Calculated properties

Formula & Space group & Theory & ΔHf [eV per atom] & measured \\
\hline
tetragonal dicopper antimonide & P4/nmm & vdW-DF2 & 0.1 & formation enthalpy -12 kJ/mol (thermochemical compilation) \\
antifluorite rubidium sulfide & Fm3̄m & r2SCAN+rVV10 & -1.2 & formation enthalpy -348.3 kJ/mol (298 K) \\